AuAlTe2 (I-42d)
functional: r2SCAN+SOC
mean atomic volume: 29.9 A^3/atom

AlBN2 (R3m)
functional: LDA
computed band gap: 2.89 eV

B2 YIn (Pm-3m)
functional: mBEEF
mean atomic volume: 26.7 A^3/atom
lab value: volume 27.65 Å³/atom (diffraction)

LiBGeO4 (I-4)
functional: DD-RSH-CAM
computed E$_{g}$^dir: 9.499 eV

CdRh$_{2}$Zn (Fm$\bar{3}$m)
functional: HSE06
remark: doubtful
average v$_{F}$: 7.715 10⁵ m/s

KRhS$_{2}$ (P$\bar{3}$m1)
functional: LDA
computed band gap: 0.93 eV

Ta$_{2}$NbMo$_{3}$C$_{3}$ (P3m1)
functional: PBEsol
computed band gap: 0.00 eV

AlCoB (P4/nmm)
functional: PET-OMat-S (machine-learned potential)
second-order elastic constant C$_{44}$: 131.9 GPa
ν$_{H}$: 0.235
isotropic aggregate V$_{P}$: 8.078 km/s
polycrystalline transverse sound velocity: 4.755 km/s
elastic Debye temperature θ$_{D}$: 720.4 K

Hf$_{2}$Pd$_{3}$Ag (P4mm)
functional: MACE-MPA-0 (machine-learned potential)
incompressibility: 153 GPa

delafossite PdCoO$_{2}$ (R$\bar{3}$m), +1.5% axial strain along [0001] at fixed cross-section
functional: r²SCAN
remark: doubtful: two programs disagree under PBEsol
c-axis Drude plasma frequency: 0.278 eV
ρλ product along [001]: 3915 10⁻¹⁶ Ω m²
lab value: PdCoO2 (R-3m): plasma energy 0.285 eV (along c, at room temperature, from a fit to reflectance spectra, on a single crystal)

BaHfN$_{2}$ (I$\bar{4}$2d)
functional: PBEsol
elastic Debye temperature θ$_{D}$: 251.6 K

Sn$_{3}$S$_{2}$Se$_{2}$Te$_{2}$ (P3m1)
functional: optB88-vdW
N(E) within ~0.2 eV of E$_{F}$: 0.318 states/eV per atom